## AgLiF2 [#166]
DFT-PBE results
remark: doubtful
harmonic mean of the directional hole effective masses: 1.100 mₑ

## ordered In0.625Ga0.375Te [#5], biaxially strained by -0.8% in the (100) plane
DFT-PBEsol results
cell volume per atom: 29 Å^3/atom

## InGa2N3 [C222]
GFN1-xTB (tight binding) results
cell volume per atom: 14 Å^3/atom

## YScAlN3 [P3m1]
PET-OMat-S (machine-learned potential) results
cell volume per atom: 12 Å^3/atom

## W3Ta2Ge2Si8 [#42], under biaxial strain of +3% in the (001) plane, other dimensions fixed
MACE-MPA-0 (machine-learned potential) results
E(ε) − E(0): 37.78 meV/atom
average in-plane stress (tensile positive): 12.94 GPa

## B2 cesium iodide, at p = 8 GPa
DFT-r2SCAN results
cell volume per atom: 36 Å^3/atom
measured: CsI (Pm-3m) at ambient pressure: volume = 47.62 Å³/atom (diffraction)

## SiRu [R-3m]
DFT-PBEsol results
mean density of states in a window of roughly ±0.2 eV centred on EF: 0.527 states/eV per atom
mean Fermi speed: 6.306 10⁵ m/s

## ordered ZnS0.5Te0.5 [#115], biaxially strained by -0.75% in the (110) plane
DFT-PBE results
unit-cell edge length a: 4.123 Å
unit-cell edge length c: 5.754 Å
mass density: 4.931 g/cm^3
average nearest-neighbour interatomic distance: 2.467 Å
shortest Zn nearest-neighbour distance: 2.416 Å
longest center-to-vertex distance in the Zn coordination polyhedron: 2.620 Å

## AlCdY3S7 [#173], under biaxial strain of +1.5% in the (0001) plane, other dimensions fixed
DFT-PBEsol results
electron effective mass: 0.56 mₑ

## Sn2CGe [#156]
DFT-PBEsol results
cell volume per atom: 22 Å^3/atom

## Sn2CuAg5 [#25]
MACE-MPA-0 (machine-learned potential) results
remark: without LO-TO splitting
highest Γ-point phonon frequency: 142 cm-1

## PdFe7 [#229]
EAM (force field) results
polycrystalline P-wave velocity: 5.684 km s⁻¹
transverse sound velocity vt of the polycrystalline aggregate: 2.977 km s⁻¹
Debye temperature derived from elastic moduli: 432.6 K

## LiRhCuBi [F-43m]
DFT-PBE results
cell volume per atom: 17 Å^3/atom

## lanthanum lutetium oxide (LaLuO3) [#156]
DFT-PBE results
electron effective mass: 1.17 mₑ

## ScBCO, two-dimensional (2D) nanosheet, same cell size and shape as GaBCO
DFT (LDA) results
remark: doubtful
IP: 5.1 eV

## tungsten triselenide (WSe3) [#221]
PET-MAD-S 1.6 (machine-learned potential) results
incompressibility: 80 GPa

## AuCu3-type ScIn3 [Pm-3m]
DFT-r2SCAN results
remark: doubtful
mean density of states in a window of roughly ±0.2 eV centred on EF: 0.482 states/eV per atom
mean Fermi speed: 6.048 10⁵ m/s

## Sc2AlN3 [P-3m1]
DFT (LDA) results
lowest zone-centre optic mode frequency (negative when imaginary): 190.8 cm-1

## Zr6Al2CO [C2/m], -1.2% biaxial strain in the (001) plane
SevenNet-0 (machine-learned potential) results
E(ε) − E(0): 3.288 meV/atom
average in-plane stress (tensile positive): -2.523 GPa

## Si8C7Ge [#6]
DFT-PBEsol results
cell volume per atom: 11 Å^3/atom

## Cr4FeMnO8 [#44]
PBE+U results
formation energy from the elements: -2.3 eV per atom

## LuScO3 [#156], biaxially strained by +2.4% in the (0001) plane
SevenNet-0 (machine-learned potential) results
E(ε) − E(0): 11.11 meV/atom
average in-plane stress (tensile positive): 6.043 GPa

## sodium ferrite (NaFeO2) [#12], biaxially strained by +1% in the (001) plane
PBE+U results
maximum local spin moment: 4.182 μB
measured: unstrained NaFeO2 (β, Pna21): ordered moment = 4.2 μB (for Fe, 290 K)

## HfMoN2 [P-6m2]
DFT-PBE results
mass density: 9.871 g/cm^3
average nearest-neighbour interatomic distance: 2.099 Å
unit-cell edge length a: 3.636 Å
unit-cell edge length c: 4.444 Å
average nearest-neighbor distance at the 4-coordinate Hf site: 2.130 Å